DFT results

## (100)-oriented tetragonal GaAl2N3 surface (I-4m2, tetragonal), thickness t = 6.3 Å
HISS results
calculated direct band gap: 4.099 eV
experiment: GaAl2N3 (alloy, P63mc): band gap = 4.87 eV (film, optical transmittance and reflectance)

## orthorhombic ordered Cd0.75Hg0.25S (Pmn21, orthorhombic)
r²SCAN results
calculated direct band gap: 1.137 eV

## (100)-oriented tetragonal ordered In0.8Ga0.2P0.8As0.2 surface (I-4m2, tetragonal), thickness t = 6.2 Å
HISS+SOC results
calculated direct band gap: 1.694 eV

## hexagonal PbAt2 (P63mc, hexagonal), isolated sheet, 4 ML
HSE results
calculated direct band gap: 2.245 eV
orientationally averaged effective hole mass (harmonic average): 3.143 mₑ

## (001)-oriented orthorhombic IrPTe surface (Pbca, orthorhombic), thickness t = 18.3 Å
r²SCAN+SOC results
calculated direct band gap: 0.855 eV

## InGaTe3 (C2), (100) surface, 19.1 Å film
HSE results
remark: doubtful: the cell's symmetry or starting geometry may have kept it from a lower structure
calculated direct band gap: 1.203 eV

## (100)-oriented monoclinic Pb7Se6Te surface (C2/m, monoclinic), thickness t = 13.6 Å
HISS results
calculated direct band gap: 1.484 eV

## monoclinic BeTlBr3 (C2/m, monoclinic)
HISS+SOC results
calculated direct band gap: 4.778 eV
orientationally averaged effective hole mass (harmonic average): 1.498 mₑ

## (001)-oriented K2NiF4-type Sr2TiO4 surface, thickness t = 18.8 Å
HSEsol results
calculated direct band gap: 3.615 eV

## (001)-oriented triclinic KGeTe3 surface (P-1, triclinic), thickness t = 13.0 Å
HSE results
calculated direct band gap: 0.996 eV

## monoclinic Sc5Ga2N7 (C2/m, monoclinic)
HSE results
calculated direct band gap: 2.271 eV

## Na2Li2PbSb2, thin film exposing the (10-11) face, ~8 Å thick, indexed on the ordered crystal's axes, outermost Li replaced by In
GGA-PBEsol results
calculated direct band gap: 0.758 eV

## (11-20)-oriented trigonal ordered Hg0.25Zn0.75Se surface (P3m1, trigonal), thickness t = 4.1 Å
HSE results
calculated direct band gap: 3.175 eV

## MgC2, (110) film, about 14 Å thick, with Ge for the outermost C
HSE results
calculated direct band gap: 2.907 eV

## (100)-oriented tetragonal NbAsO5 surface (P4/n, tetragonal), thickness t = 6.6 Å
HSE results
calculated direct band gap: 4.599 eV

## PtSnSe (Pca21)
HSEsol+SOC results
calculated direct band gap: 0.834 eV
orientationally averaged effective hole mass (harmonic average): 0.373 mₑ